With DFT-PBE, we obtain for FeB-type YNi (Pnma) (+2.25% biaxial strain in the (100) plane) a calculated E_gap of 0.0 eV. With rev-vdW-DF2, we obtain for ZrCl₃ (P6₃/mcm, hexagonal) (+1.6% biaxial strain in the (0001) plane, other dimensions held) (remark: doubtful: the k-points may have missed a band edge, or a crossing of bands) a near-Fermi-level density of states (DOS, window half-width ≈ 0.2 eV) of 0.260 states/eV per atom. Calculations on YBiIn₂O₆ (P3̄m1, trigonal) (+4.5% biaxial strain in the (0001) plane) with DFT-PBEsol yield a harmonic mean of the directional hole effective masses of 1.931 m0, a total energy per atom referenced to zero strain of 32.25 meV per atom and an average in-plane normal stress (+ tensile, − compressive) of 7.252 GPa. With SevenNet-l3i5 (machine-learned potential), we obtain for SrSnHf2O6 (P4/mmm) (remark: without LO-TO splitting) an ω_max(Γ) of 729 cm⁻¹. Calculations on Co₂HfSi₂ (I4/mmm, tetragonal) (at 16 GPa) with DFT-PBE yield a cell length a of 3.644 Å, a lattice constant c of 9.432 Å, a calculated density of 9.350 g/cm3, a mean NN distance of 2.320 Å, a min. Hf–1NN distance of 2.814 Å and a longest Hf bond length in the first coordination shell of 2.980 Å. In experiments on MgSiN2 (Pna21), the smallest direct gap is 6.35 eV (film, optical transmittance). Calculations on chalcopyrite MgSiN₂ (I4̄2d, tetragonal) (-0.5% uniaxial strain along [001]) with DFT-PBE yield a calculated minimum direct band gap of 3.706 eV. Calculations on OsPAs (Pmn21) with DFT-PBE yield a calculated E_gap of 0.7 eV. With SevenNet-0+D3(BJ) (machine-learned potential), we obtain for GaAlO₃ (R3c, rhombohedral) a V/N of 9 A^3/atom. Calculations on GaAlN₂ (P3m1, trigonal) (-1% biaxial strain in the (0001) plane) with DFT (r2SCAN) yield a V/N of 11 A^3/atom. With DFT (r2SCAN), we obtain for HfAg (P4/nmm, tetragonal) a V/N of 19 A^3/atom. Calculations on InGaNSb (P3m1, trigonal) (-0.5% biaxial strain in the (0001) plane) with DFT (LDA) (remark: doubtful) yield an average vF of 4.448 10⁵ m/s. Experiment gives Cd2SnO4 (Pbam) a volume of 12.51 Å³/atom (diffraction). With DFT (r2SCAN), we obtain for inverse spinel Cd₂SnO₄ (Imma, orthorhombic) a V/N of 14 A^3/atom. Calculations on Pb₂SnHfO₆ (P4mm, tetragonal) with DFT-PBE yield an electron band mass of 0.36 m0. With MACE-MPA-0 (machine-learned potential), we obtain for SrCu₂Sb₂ (P4̄m2, tetragonal) a V/N of 25 A^3/atom. Calculations on LiAgAuSn (F4̄3m, cubic) with DFT (LDA) (remark: doubtful) yield an average vF of 11.71 10⁵ m/s. Experiment gives ZnF2 (P42/mnm) a shear modulus of 39.33 GPa (rutile, 298 K, Hill average of single-crystal constants, ultrasonic pulse), a C11 of 125.5 GPa, a C12 of 91.8 GPa and a C13 of 83 GPa. Calculations on rutile-type ZnF₂ with DFT-PBEsol yield a polycrystalline shear modulus in the Voigt-Reuss-Hill approximation of 35.33 GPa, a VRH-averaged elastic modulus E of 95.95 GPa, a C11 of 126.6 GPa, a C12 of 99.49 GPa and a C13 of 95.12 GPa. With GW (G0W0@LDA), we obtain for MgS (F4̄3m, cubic) (-0.75% uniaxial strain along [111]) a calculated minimum direct band gap of 5.025 eV. With DFT-PBEsol, we obtain for HfVO₄ (P4̄m2, tetragonal) a maximum local spin moment of 1.037 μB. Calculations on AlB₂ (P6/mmm, hexagonal) with DFT (r2SCAN) yield a V/N of 8 A^3/atom. Calculations on MnFeGe (P63/mmc) with DFT-PBEsol yield a ΔEf of -0.1 eV atom⁻¹. Calculations on FeAsO₄ (Cmcm, orthorhombic) with MACE-MPA-0 (machine-learned potential) yield a minimum optical phonon frequency ω_min at the Γ point (imaginary modes negative) of 124.5 cm⁻¹. With DFT-PBE, we obtain for K₂Au₂GeSe₄ (Fddd, orthorhombic) (on the lattice of K2Ag2GeSe4) (remark: doubtful) a ⟨ε∞⟩ of 6.659 and a directionally averaged long-wavelength refractive index of 2.580. Calculations on HfSiO₄ (F4̄3m, cubic) (-3.6% uniaxial strain along [111], other dimensions held) with GW (G0W0@PBE) yield a calculated minimum direct band gap of 7.130 eV. Calculations on SnHfO₂S (P4/mmm, tetragonal) (at 4 GPa) with DFT-PBEsol yield an electron band mass of 0.11 m0. Calculations on Ni₃GeSi₂ (Pm, monoclinic) (-2% uniaxial strain along [001]) with DFT-PBEsol yield a V/N of 12 A^3/atom. Calculations on NbMoCSi (P3m1, trigonal) with MACE-MPA-0 (machine-learned potential) yield a ΔEf of -0.2 eV atom⁻¹. With DFT-PBEsol, we obtain for MgBi₂TiO₆ (R3̄, rhombohedral) (+0.5% biaxial strain in the (0001) plane) a total energy per atom referenced to zero strain of 0.422 meV per atom and an average in-plane normal stress (+ tensile, − compressive) of 1.334 GPa. Calculations on HfMoCN (P3m1) (-1.2% biaxial strain in the (0001) plane) with DFT-PBEsol yield a V/N of 11 A^3/atom. Calculations on Cd₂InVO₆ (C2/m, monoclinic) (-2% uniaxial strain along [001]) with DFT-PBEsol yield a cell length a of 9.348 Å, a b-axis lattice constant of 5.610 Å, a lattice constant c of 5.297 Å, a calculated density of 6.978 g/cm3, a mean NN distance of 1.958 Å and a min. In–1NN distance of 2.122 Å. With HSE06@PBE, we obtain for GeSiO4 (P63) (-3% biaxial strain in the (0001) plane) a calculated E_gap of 6.2 eV. With DFT (LDA), we obtain for HfVCN (R3m, rhombohedral) a ΔEf of -1.3 eV atom⁻¹. With DFT-PBE, we obtain for LiMn₂Te₄ (Fd3̄m, cubic) (spins ferromagnetic) a ΔEf of -0.3 eV atom⁻¹.